Computed values

When LiMgAlF6 (space group P4_2nm, No. 102) (temperature: 300) is calculated with Boltzmann equation in PET-MAD, on a structure that the potential relaxed and DFT didn't, the relative coherence contribution to the lattice thermal conductivity at room temperature (BTE, machine-learned potential) is 11.00 %, the relative contribution of four-phonon processes to the scattering of heat-carrying modes at room temperature, from the Boltzmann transport equation with a machine-learned potential is 7.0 %, the Λ50 at room temperature (phonon BTE, MLIP) is 18.5 nm, the a-axis lattice thermal conductivity at room temperature (BTE, machine-learned potential) is 7.11 W/m·K, the lattice thermal conductivity κb at room temperature from BTE calculations with an ML potential is 7.11 W/m·K and the lattice thermal conductivity along the c axis at room temperature (BTE, MLIP) is 6.95 W/m·K. We ran r2SCAN+rVV10 on HgGe3Si4As2 (space group C2, No. 5) and found that its average volume per atom is 22.2 Å^3/atom. When Sc3P2S (space group P-3m1, No. 164) is calculated with phonons alone in r2SCAN, at 300 K, the electron λ_mfp (300 K, r2SCAN) is 14.2 nm. We ran r2SCAN meta-GGA on BaLaScZrO6 (space group Pmc2_1, No. 26) and found that its K0 is 159 GPa. When Li5Be2B2 (space group P-3m1, No. 164) is calculated with r2SCAN meta-GGA, the net magnetic moment μ is 0.00 μB/atom. We ran r2SCAN meta-GGA on Co3BO6 (space group Pnma, No. 62) and found that its largest local moment is 2.65 μB, its Js is 0.00 T and its energy by which FM order is favored over the best competing order is -18 meV per magnetic atom. When Ag7TlSe (space group I4/mmm, No. 139) is calculated with r2SCAN+rVV10, the net magnetic moment μ is 0.00 μB/atom. We ran HSE06 hybrid DFT on Lu2Y2C3 (space group I2_13, No. 199) and found that its computed smallest direct gap is 1.20 eV. We ran r2SCAN+rVV10 on Ga2SbAs (space group Pmn2_1, No. 31) and found that its K0 is 64 GPa. When MgCd3 (space group Pm-3m, No. 221) is calculated with r2SCAN meta-GGA, the plasma frequency anisotropy ωp,mid/ωp,max along the principal axes is 1, the integrated solar absorptance A_sol of an optically flat surface is 10 %, the visible light transmittance of a film 10 nm thick is 19 %, the −Re(ε)/Im(ε) at a wavelength of 633 nm is 1.36, the reflectance (633 nm) is 80 % and the polarization contrast in reflectance at 633 nm is 0 points. When a (114)-oriented ZnBeS2 surface (space group P-4m2, No. 115) is calculated with r2SCAN meta-GGA, the IP is 6.47 eV. We ran r2SCAN+rVV10 on NH4ZnF3 (space group P-4m2, No. 115) and found that its computed electronic band gap is 4.40 eV. When Si2B3O7N (space group R32, No. 155) is calculated with r2SCAN meta-GGA, the average volume per atom is 11.4 Å^3/atom. We ran G0W0 with spin-orbit coupling on wurtzite BeTe and found that its computed electronic band gap is 3.11 eV. Experimentally, BeTe (F-43m) has a band gap of 2.8 eV (indirect). We ran r2SCAN meta-GGA on LiCuO2 (space group C2/m, No. 12) and found that its crystal density is 4.58 g/cc, its energy above the lowest-energy combination of other phases is 26 meV atom⁻¹ and its atomization energy per atom is 4.04 eV/atom. When BeB2O4 (space group P-1) is calculated with r2SCAN meta-GGA, the average volume per atom is 7.1 Å^3/atom. When BeZn3Al4Sb4Te4 (space group Pm, No. 6) is calculated with r2SCAN+rVV10, the ΔHf is -0.34 eV/atom. We ran r2SCAN meta-GGA on CaLaAlSiO6 (space group F-43m, No. 216) and found that its net magnetic moment μ is 0.00 μB/atom. When alpha-LiFeO2-type LiInO2 is calculated with r2SCAN meta-GGA, the average volume per atom is 10.9 Å^3/atom. When CdGaSbS (space group I2_12_12_1, No. 24) is calculated with r2SCAN meta-GGA, the computed smallest direct gap is 0.45 eV. When BiIn4Te3 (space group Pm-3m, No. 221) is calculated with r2SCAN+rVV10, the net magnetic moment μ is 0.00 μB/atom. We ran r2SCAN+rVV10 on In3S4 (space group Fd-3m, No. 227) and found that its average volume per atom is 23.8 Å^3/atom. As measured, In3S4 (Fd-3m) has a volume of 22.02 Å³/atom (diffraction). We ran r2SCAN meta-GGA on LiPaO3 (space group R-3c) and found that its ΔHf is -3.37 eV/atom. We ran r2SCAN meta-GGA on GaAl4N5 (space group R3m, No. 160) and found that its crystal density is 3.88 g/cc, its energy above the lowest-energy combination of other phases is 8 meV atom⁻¹ and its atomization energy per atom is 5.54 eV/atom.